DFT results

Formula	Symmetry	System	experiment	Method	Result
Ga3Ni3Ge2	No. 160	-	-	r2SCAN meta-GGA	shear modulus 63 GPa; E-modulus 162 GPa
VGeSi	No. 129	-	-	r2SCAN meta-GGA	maximum local magnetic moment 0.69 Bohr magnetons; saturation magnetisation μ_0M_s 0.00 T; absolute DOS spin polarization at EF 0.00 %; energetic preference for ferromagnetism over the lowest-lying alternative ordering -8 meV per magnetic atom
NiCd21Se22	No. 2	-	-	HSE06 hybrid DFT	mean atomic volume 23 Å^3/atom
Co4UTh7Si10	No. 38	-	-	r2SCAN meta-GGA	heat of formation -0.7 eV per atom
ThSi	Fm-3m	-	ThSi (orthorhombic, Pnma): density = 9.03 g/cm³ (theoretical density)	DFT (PBEsol)	D_calc 8.13 g cm⁻³; signed distance to the hull of all other phases (positive above) 126 meV per atom; electronic DOS g(EF) 0.34 per eV per atom
CdAcAsSe	No. 59	-	-	r²SCAN+rVV10	heat of formation -1.4 eV per atom
Ga2ZnGeN4	No. 111	-	-	a fit to the RPA's screening (on r²SCAN's bands)	screening parameter 1.43 Å⁻¹
MnTaP3O12	No. 148	-	-	r²SCAN+U	mean atomic volume 13 Å^3/atom
CuAg2SbS4	No. 121	(102) slab	-	r2SCAN meta-GGA	work function 5.7 eV
B2O3	No. 15	-	-	the Bethe-Salpeter equation (on r²SCAN's bands)	BSE binding energy of the lowest singlet exciton 1.975 eV; E(first bright exciton) − E(S1) 0.000 meV; energy difference ΔE between the first non-dark singlet state and the lowest singlet state 0.000 meV; total oscillator strength of the lowest bright exciton 1.51 per nm³; oscillator strength of the first bright exciton along its strongest polarization direction 4.5 per nm³; singlet–triplet energy gap ΔEST 133.1 meV
V3Si	No. 86	-	V3Si (Pm-3n): bulk modulus = 176.37 GPa (298 K, adiabatic)	DFT (PBEsol)	compression modulus 195 GPa
Al6Ca4O12S	No. 217	-	-	r2SCAN meta-GGA	net magnetic moment μ 0.0 μB per atom
Ag3Mg	No. 139	(100) slab	-	r2SCAN meta-GGA	work function 3.9 eV
Sc6Ni15Si7	R3m	-	-	r2SCAN meta-GGA	compression modulus 165 GPa
defect stannite In2CdTe4	-	-	In2CdTe4 (I-4): band gap = 1.26 eV	DD-r²SCANH with spin-orbit coupling	calculated bandgap energy 1.3 eV
PtBeBr6	No. 2	(1-10) slab	-	r2SCAN meta-GGA	surface formation energy 0.0 J m-2